{"compound": "γ-gallium(II) selenide", "system": "2D sheet, 2 layers", "method": "PBEsol+D3(BJ)", "valence band maximum below the vacuum level [eV]": 5.29, "experiment": "GaSe (P-6m2): ionisation energy = 5.4 eV (ultraviolet photoemission in ultrahigh vacuum)"}
{"compound": "C4Si3Ta(11-20) surface", "space_group": "#156", "system": "6.3 Å film", "method": "r2SCAN", "valence band maximum below the vacuum level [eV]": 4.70}
{"compound": "wurtzite cadmium(II) oxide(11-20) surface", "system": "5.5 Å film", "method": "PBEsol", "valence band maximum below the vacuum level [eV]": 5.82}
{"compound": "Ba2HfO4(001) surface", "space_group": "#139", "system": "20.4 Å film", "method": "PW91", "valence band maximum below the vacuum level [eV]": 3.75}
{"compound": "I6MnTi", "space_group": "#146", "system": "2D sheet, 2 layers", "method": "rev-vdW-DF2", "valence band maximum below the vacuum level [eV]": 5.67}
{"compound": "sphalerite zinc telluride(110) surface", "system": "6.6 Å film", "method": "PBE+D3(BJ)", "valence band maximum below the vacuum level [eV]": 5.27, "experiment": "ionisation energy = 5.76 eV ((110) face)"}
{"compound": "theta-aluminium oxide(100) surface", "system": "17.4 Å film", "method": "PBE+D3", "valence band maximum below the vacuum level [eV]": 6.82}
{"compound": "α-NaVO3", "space_group": "C2/c", "system": "(001) surface, 11.2 Å film", "method": "PBE", "valence band maximum below the vacuum level [eV]": 6.94}
{"compound": "InTe", "space_group": "P63/mmc", "system": "sheet, 1 layer", "method": "PBE+D3(BJ)", "valence band maximum below the vacuum level [eV]": 5.46}
{"compound": "vacancy-ordered double perovskite Cs2PbCl6", "space_group": "Fm-3m", "system": "(111) surface, 6.3 Å film", "method": "PBE", "valence band maximum below the vacuum level [eV]": 6.94}
{"compound": "wurtzite indium(III) phosphide(10-10) surface", "system": "7.1 Å film", "method": "LDA", "valence band maximum below the vacuum level [eV]": 5.33, "experiment": "InP (F-43m): ionisation energy = 5.85 eV"}
{"compound": "Bi2O2Te", "space_group": "I4/mmm", "system": "(101) surface, 7.6 Å film", "method": "PBE+D4", "valence band maximum below the vacuum level [eV]": 4.08}
{"compound": "Li3PS2Se2(100) surface", "space_group": "#113", "system": "9.2 Å film", "method": "PBE", "valence band maximum below the vacuum level [eV]": 5.94}
{"compound": "ZrNCl", "space_group": "R-3m", "system": "sheet, 2 layers", "method": "LDA", "valence band maximum below the vacuum level [eV]": 6.68}
{"compound": "rock-salt barium monoselenide(001) surface", "system": "10.0 Å film", "method": "PBE", "valence band maximum below the vacuum level [eV]": 4.23, "experiment": "BaSe (cubic, Fm-3m): ionisation energy = 4.7 eV (298 K, photoelectric threshold)"}
{"compound": "InGaS2", "space_group": "R3m", "system": "sheet, 2 layers", "method": "PBEsol", "remark": "doubtful", "valence band maximum below the vacuum level [eV]": 5.63}